First-principles data

formula & space group & functional & result & expt. \\
\hline
Fe$_{6}$Ni$_{5}$Rh & Cmmm, no. 65 & DFT-r2SCAN & elastic constant (C11) 233 GPa; elastic constant (C12) 172 GPa; elastic constant (C13) 168 GPa; elastic constant (C22) 228 GPa; elastic constant (C23) 167 GPa; elastic constant (C33) 292 GPa & - \\
AsSe$_{4}$Te & C2/m, no. 12 & r²SCAN+rVV10 & permittivity at 633 nm (ε1) 25; permittivity at 633 nm (ε2) 9.7 & - \\
Ag2ZnO2 & P43212 & DFT-HSE06 & theoretical band gap 1.31 eV & - \\
Ir2HfSi & Cmcm & DFT-r2SCAN & states at the Fermi level 0.57 per eV per atom & - \\
As$_{2}$CuNa$_{3}$Rb$_{2}$ & P6$_{3}$/mmc, no. 194 & r²SCAN+rVV10 & theoretical least direct gap 0.52 eV & - \\
Ag$_{2}$Cr$_{2}$Se$_{6}$Ti & P$\bar{3}$1m, no. 162 & DFT-r2SCAN & electron mass (in the ab plane) 1.3 m_e; electron mass (along c) 6.7 m_e & - \\
AcH$_{6}$NaRu & P3m1, no. 156 & r²SCAN+SOC & valence spin splitting 14 meV; conduction spin splitting 42 meV & - \\
Ga$_{3}$Rh$_{2}$Ti$_{3}$ & P$\bar{6}$2m, no. 189 & DFT-r2SCAN & electrons per atom (filled shells, Ga 4p) 2.3; band centre from the Fermi level (filled shells, Ga 4p) -3.23 eV & - \\
Ba$_{2}$Ga$_{4}$PdZn$_{3}$ & P$\bar{4}$m2, no. 115 & DFT-r2SCAN & field gradient Vzz (Ba) 2.77 ×10²¹ V/m²; field gradient's asymmetry (Ba) 0.58; quadrupole coupling size (Ba) 15.8 MHz; highest NQR line (Ba) 8.33 MHz; field gradient Vzz (Pd) 10.2 ×10²¹ V/m²; field gradient's asymmetry (Pd) 0.00 & - \\
half-Heusler HfPdSn & - & DFT-r2SCAN & theoretical least direct gap with spin-orbit coupling 1.37 eV & - \\
Bi$_{3}$InLaMg & P2$_{1}$/m, no. 11 & r²SCAN+rVV10 & theoretical band gap with spin-orbit coupling 0.00 eV & - \\
Ba$_{2}$Cl$_{7}$Eu & P2$_{1}$/c, no. 14 & r²SCAN+rVV10 & volume 27.9 Å³/atom & volume 28.01 Å³/atom (293 K, diffraction) \\